Computed values

According to MEAM (force field), Co2Cu in P-3m1 has an average volume per atom of 11.4 Å3/atom. As measured, LiAsO3 (R-3) has a volume of 9.48 Å³/atom (diffraction). At the SevenNet-l3i5 (machine-learned potential) level, ilmenite-type lithium metaarsenate shows an average volume per atom of 10.0 Å3/atom.